Volume: theory against experiment

Gd(IO3)3 (P21/c)
- lab: 15.49 Å³/atom (diffraction)
- calculated, PBEsol: 14.45 Å³/atom
- calculated, CHGNet 0.3.0 (machine-learned potential): 15.93 Å³/atom
- calculated, r2SCAN: 15.34 Å³/atom
- calculated, HSE06: 16 Å³/atom

Heusler UNi2Sn
- lab: 17.05 Å³/atom (diffraction)
- calculated, HSE06: 16.77 Å³/atom
- calculated, r2SCAN: 17.05 Å³/atom
- calculated, PBEsol: 16.22 Å³/atom
- calculated, rSCAN: 16.54 Å³/atom
- calculated, CHGNet 0.3.0 (machine-learned potential): 16.9 Å³/atom
- calculated, PET-OMat-S (machine-learned potential): 16.89 Å³/atom
- calculated, LDA: 15.82 Å³/atom
- calculated, N12: 16.46 Å³/atom

TlInS2 (R-3m)
- lab: 23.39 Å³/atom (diffraction)
- calculated, PBE: 24.89 Å³/atom
- calculated, r2SCAN: 24.25 Å³/atom
- calculated, rev-vdW-DF2: 24.21 Å³/atom
- calculated, HSE06: 24.25 Å³/atom
- calculated, RPBE: 25.91 Å³/atom
- calculated, MACE-MPA-0 (machine-learned potential): 24.8 Å³/atom

C12H14CuN4O5 (C2)
- lab: 9.43 Å³/atom (293 K, diffraction)
- calculated, r²SCAN+rVV10: 9.12 Å³/atom

RbNa2Fe3(P2O7)2Cl (C2/c)
- lab: 12.99 Å³/atom (293 K, diffraction)
- calculated, r²SCAN+U: 13 Å³/atom

EuAg5In (Pnma)
- lab: 21.03 Å³/atom (296 K, diffraction)
- calculated, r2SCAN: 20.9 Å³/atom
- calculated, PBE+U: 21.83 Å³/atom

AlP3N3Cl9 (Pmn21)
- lab: 23.64 Å³/atom (100 K, diffraction)
- lab: 23.66 Å³/atom (100 K, diffraction)
- calculated, r²SCAN+rVV10: 23.32 Å³/atom

Cs2LiNbS4 (P-1)
- lab: 30.37 Å³/atom (diffraction)
- calculated, PBE: 32.58 Å³/atom
- calculated, HSEsol: 30.24 Å³/atom
- calculated, r²SCAN+rVV10: 30.38 Å³/atom

beta′-NbRu
- lab: 15.21 Å³/atom (diffraction)
- lab: 15.88 Å³/atom (diffraction)
- calculated, r2SCAN: 15.78 Å³/atom
- calculated, SevenNet-l3i5 (machine-learned potential): 16.16 Å³/atom
- calculated, r²SCAN+rVV10: 15.68 Å³/atom
- calculated, PW91: 16.14 Å³/atom
- calculated, PBEsol: 15.45 Å³/atom
- calculated, PBE: 15.98 Å³/atom
- calculated, LDA: 15.11 Å³/atom
- calculated, SevenNet-0 (machine-learned potential): 16.17 Å³/atom

La2GeI2 (R-3m)
- lab: 37.51 Å³/atom (diffraction)
- calculated, LDA: 35.49 Å³/atom
- calculated, r²SCAN+rVV10: 37.48 Å³/atom
- calculated, rVV10: 37.89 Å³/atom
- calculated, r2SCAN: 39.13 Å³/atom
- calculated, HSE06+D3: 35.46 Å³/atom
- calculated, optB86b-vdW: 36.95 Å³/atom
- calculated, PBE: 41.16 Å³/atom
- calculated, MACE-MPA-0+D3(BJ) (machine-learned potential): 36.1 Å³/atom

Rb2MnCl4 (I4/mmm)
- lab: 29.40 Å³/atom (diffraction)
- calculated, r²SCAN+U: 29.71 Å³/atom
- calculated, HISS: 29.68 Å³/atom
- calculated, PBEsol: 28.1 Å³/atom
- calculated, LDA: 26.42 Å³/atom
- calculated, r2SCAN: 29.28 Å³/atom
- calculated, PBE: 30.19 Å³/atom
- calculated, HSE06: 30.06 Å³/atom
- calculated, r²SCAN+U+rVV10: 28.92 Å³/atom

orthorhombic KSCN
- lab: 20.93 Å³/atom (diffraction)
- calculated, LAK: 20.39 Å³/atom
- calculated, r2SCAN: 20.96 Å³/atom
- calculated, HSE06: 21.95 Å³/atom
- calculated, LDA: 18.56 Å³/atom
- calculated, vdW-DF: 22.42 Å³/atom
- calculated, PET-OMAD-S (machine-learned potential): 20.52 Å³/atom
- calculated, PET-OMat-S (machine-learned potential): 22.25 Å³/atom
- calculated, PBEsol: 20.5 Å³/atom

C2H9CoNO7P2 (P-1)
- lab: 8.97 Å³/atom (293 K, diffraction)
- calculated, r²SCAN+U+rVV10: 8.74 Å³/atom

NpCl4 (I41/amd)
- lab: 25.38 Å³/atom (diffraction)
- calculated, r2SCAN: 26.66 Å³/atom
- calculated, SevenNet-0 (machine-learned potential): 26.71 Å³/atom
- calculated, r²SCAN+U: 26.38 Å³/atom
- calculated, r²SCAN+rVV10: 25.57 Å³/atom
- calculated, PBEsol: 25.15 Å³/atom

C4H8N10O4 (P21/c)
- lab: 10.07 Å³/atom (296 K, diffraction)
- calculated, r²SCAN+rVV10: 9.3 Å³/atom

C2H5N3O4S2 (P212121)
- lab: 10.85 Å³/atom (120 K, diffraction)
- calculated, r²SCAN+rVV10: 10.48 Å³/atom